DFT results

1. AlHSiSr (P3m1): HSE06@PBE theoretical lowest direct band-gap energy E$_{dir}$ 1.733 eV
2. platinum(II) sulfide (P4$_{2}$/mmc), -3% biaxial strain parallel to (001): DFT-PBEsol theoretical lowest direct band-gap energy E$_{dir}$ 0.389 eV [experiment: unstrained PtS (P42/mmc): optical gap 0.8 eV (298 K)]
3. germanium carbide (R-3m), +1.2% biaxial strain parallel to (0001): HSE06@PBE theoretical lowest direct band-gap energy E$_{dir}$ 2.343 eV
4. cubic zinc sulfide, at 3 GPa: PBEsol+D3 theoretical lowest direct band-gap energy E$_{dir}$ 2.611 eV [experiment: ZnS (zinc-blende, F-43m) at ambient pressure: band gap 3.67 eV (298 K, direct, optical absorption)]
5. cubic perovskite potassium magnesium hydride: HSE06@PBE theoretical lowest direct band-gap energy E$_{dir}$ 5.942 eV
6. ordered Sc$_{0.5}$In$_{0.5}$N (P4/mmm), -1% biaxial strain parallel to (001): DFT-HSE06 theoretical lowest direct band-gap energy E$_{dir}$ 2.240 eV
7. ordered YSc$_{0.5}$In$_{0.5}$N$_{2}$ (R-3m): DFT-HSE06 theoretical lowest direct band-gap energy E$_{dir}$ 2.571 eV
8. InN$_{3}$Sc$_{2}$ (I4/mmm), uniaxial strain ε = +2.4% along [001]: DFT-HSE06 theoretical lowest direct band-gap energy E$_{dir}$ 1.625 eV
9. cubic diamond (carbon), at 12 GPa: DFT-PBE theoretical lowest direct band-gap energy E$_{dir}$ 5.655 eV [experiment: C (Fd-3m) at ambient pressure: smallest direct gap 7.3 eV (ultraviolet reflectance with Kramers-Kronig analysis)]
10. ordered GeS$_{0.5}$Te$_{0.5}$ (R3m), +1.5% biaxial (0001) strain at constant perpendicular cell length: PBE0@PBE theoretical lowest direct band-gap energy E$_{dir}$ 1.458 eV
11. calcium sulfide (Fm-3m), at the lattice parameters of SrS: HSE06@PBE theoretical lowest direct band-gap energy E$_{dir}$ 4.297 eV [experiment: unstrained CaS (Fm-3m): smallest direct gap 5.3 eV]
12. zincblende silicon carbide, at 5 GPa: PW91 theoretical lowest direct band-gap energy E$_{dir}$ 4.781 eV [experiment: SiC (cubic, F-43m) at ambient pressure: smallest direct gap 6.0 eV (300 K)]